Computed values

PBEsol run on pyrite copper disulphide finished: Poisson's ratio (Hill average) = 0.311, longitudinal speed of sound in a polycrystal = 5.697 km/s, transverse speed of sound in a polycrystal = 2.985 km/s, elastic Debye temperature = 398.6 K; vs experiment: Debye temperature 388 K (calorimetric, low-temperature specific heat)
PBE0 run on rock salt barium monotelluride (No. 225) finished: theoretical band gap = 2.7 eV
PET-OMAD-S (machine-learned potential) run on MgZn2S3 (No. 119) finished: formation energy = -1.0 eV/atom
PBEsol run on L12 YIn3 finished: lattice constant a = 4.565 Å, density = 7.562 g/cm³, mean distance to the nearest neighbour = 3.228 Å; vs experiment: a = 4.593 Å
PBEsol run on wurtzite zinc(II) sulfide, (0001) in-plane biaxial strain of +2% finished: shear modulus (Hill average) = 33.49 GPa, Young's modulus (Hill average) = 86.72 GPa, elastic constant C11 = 116.0 GPa, elastic constant C12 = 50.41 GPa, elastic constant C13 = 40.91 GPa; vs experiment: unstrained ZnS (P63mc): shear modulus 33.3 GPa (single crystal), Young's modulus 87.3 GPa (single crystal), C11 131.2 GPa, C12 59 GPa (single crystal, ultrasonic), C13 46 GPa (single crystal, ultrasonic)
GW (G0W0@PBEsol) run on ordered AlP0.5Sb0.5 (No. 115) finished: theoretical band gap = 1.2 eV
PBEsol run on K4ZnAs2 (No. 166) finished: mean electron effective mass = 0.24 m_e
PBEsol run on fluorite-type LaH2 (Fm-3m), -1.5% biaxial strain in the (001) plane, other dimensions held finished: mean distance to the nearest neighbour = 2.399 Å, shortest distance from H to its first shell of neighbours = 2.399 Å, longest distance from H to its first shell of neighbours = 2.399 Å
PBEsol run on lithium zirconium nitride (No. 164), +2% axial strain in the [11-20] direction finished: energy relative to the unstrained cell = 3.994 meV/atom, uniaxial stress, positive in tension = 6.411 GPa
PBE run on hcp zinc metal (No. 194), (0001) in-plane biaxial strain of +1.2% finished: mean Fermi velocity = 13.95 10⁵ m/s, Drude plasma energy (mean over directions) = 8.941 eV, Drude plasma energy (in the basal plane) = 7.622 eV, Drude plasma energy (along c) = 11.12 eV, resistivity times mean free path, ρλ (mean over directions) = 9.916 10⁻¹⁶ Ω m², resistivity times mean free path, ρλ (in the basal plane) = 12.75 10⁻¹⁶ Ω m²; vs experiment: unstrained Zn (P63/mmc): plasma energy 10 eV
PBEsol run on ordered Sr0.5Ca0.5Cd2P2 (No. 12) finished: hole mass (harmonic mean over directions) = 0.164 m_e, shear modulus (Hill average) = 37.29 GPa, Young's modulus (Hill average) = 93.23 GPa, highest zone-centre vibration of the computed cell = 293.2 cm⁻¹, energy of mixing from CaCd2P2 and SrCd2P2 in the P-3m1 structure = 4.590 meV/atom, Poisson's ratio (Hill average) = 0.250
PBEsol run on AgI (Fm-3m) finished: Poisson's ratio (Hill average) = 0.365, longitudinal speed of sound in a polycrystal = 3.003 km/s, transverse speed of sound in a polycrystal = 1.386 km/s, elastic Debye temperature = 155.4 K; vs experiment: AgI (B3, F-43m): transverse speed of sound 0.86 km/s (polycrystal); AgI (phase not stated): longitudinal speed of sound 2.29 km/s (298 K); AgI (zinc-blende, F-43m): Debye temperature 130 K (approximate rounded value, literature scatter up to 20%); AgI (β, P63mc): Poisson's ratio 0.4
PBEsol run on Na (P63/mmc) finished: volume = 36 Å³/atom; vs experiment: volume 37.81 Å³/atom (5 K, diffraction)
PET-OMat-S (machine-learned potential) run on Mo3TiN4 (No. 221) finished: shear modulus (Hill average) = 62.70 GPa, Young's modulus (Hill average) = 174.2 GPa, elastic constant C11 = 503.4 GPa, elastic constant C12 = 141.7 GPa, elastic constant C44 = 24.96 GPa, Poisson's ratio (Hill average) = 0.389
PET-OMAD-S (machine-learned potential) run on B2 ruthenium monosilicide, -0.75% axial strain in the [110] direction finished: lowest optical phonon at the zone centre (negative if imaginary) = 229.1 cm⁻¹
PBE run on ZrSiC2 (No. 160) finished: formation energy = 0.0 eV/atom
WC run on zinc-blende CdSe (F-43m) finished: hole mass (harmonic mean over directions) = 0.122 m_e; vs experiment: CdSe (P63mc): hole mass 0.6 m_e
PET-OMAD-S (machine-learned potential) run on LiMgPdSn (No. 216) finished: shear modulus (Hill average) = 34.65 GPa, Young's modulus (Hill average) = 90.44 GPa, elastic constant C11 = 95.00 GPa, elastic constant C12 = 68.46 GPa, elastic constant C44 = 64.42 GPa, Poisson's ratio (Hill average) = 0.305
HSE06@PBE run on antifluorite dipotassium telluride, at 3 gigapascals finished: theoretical band gap = 3.3 eV
TPSS run on lithium carbodiimide (No. 139), sheared by +1.8% between the [100] and [001] axes finished: theoretical band gap = 4.2 eV
PW91 run on hcp Y (P63/mmc) finished: lowest optical phonon at the zone centre (negative if imaginary) = 87.00 cm⁻¹
PBEsol run on NbTiN2 (No. 187) finished: formation energy = -1.6 eV/atom
PBE run on beta-lithium aluminide (No. 227) finished: volume = 16 Å³/atom
PW91 run on TaWTi2 (No. 216) (remark: doubtful: it includes the strain energy of another functional's geometry) finished: formation energy = 0.0 eV/atom